NdPtSn (P-62m): theory against experiment

### Lattice constant a
| source | value | notes |
|---|---|---|
| DFT-PBE | 7.629 Å | calculated |
| measured | 7.535 Å | Guinier X-ray powder diffraction |

### Lattice constant c
| source | value | notes |
|---|---|---|
| DFT-PBE | 4.153 Å | calculated |
| measured | 4.106 Å | Guinier X-ray powder diffraction |